First-principles data

W<sub>2</sub>Se<sub>3</sub>Te [Cm], neutral W<sub>Te</sub> defect, 24-atom cell by rVV10 -> mean outward shift of the defect site's first shell of neighbours -0.209 Å, largest shift of a host atom 0.218 Å
BiSi15 [P1], middle pair by DFT-r2SCAN -> lattice constant a 9.175 Å, lattice constant b 9.202 Å, lattice constant c 10.21 Å, shortest distance between the two Bi atoms 3.550 Å
L10 AuPd, Li<sub>Pd</sub> defect, 1 in 16 by DFT-PBEsol -> substitution energy -1.2 eV
MoSi2-type Au<sub>2</sub>Al, (001) slab, 13.1 Å film by PET-OMAD-S (machine-learned potential) -> surface energy 1.4 J/m2
AlB2-type MnB2 [P6/mmm] by DFT-PBE -> lattice constant a 2.999 Å, lattice constant c 2.949 Å [measured: a = 3.007, c = 3.037 Å (AlB2 type)]
C54 titanium digermanide [Fddd], (010) slab, 8.7 Å film by DFT-PBE -> surface energy 1.3 J/m2
vacancy-ordered double perovskite cesium hexabromoplatinate, (110) slab, 15.0 Å film by DFT-PBEsol -> calculated band gap 1.3 eV [measured: bulk Cs2PtBr6 (Fm-3m): optical gap = 1.88 eV (powder)]
SnHg<sub>4</sub>GeSe<sub>8</sub> [C2] by PET-OMAD-S (machine-learned potential) -> bulk modulus 31 GPa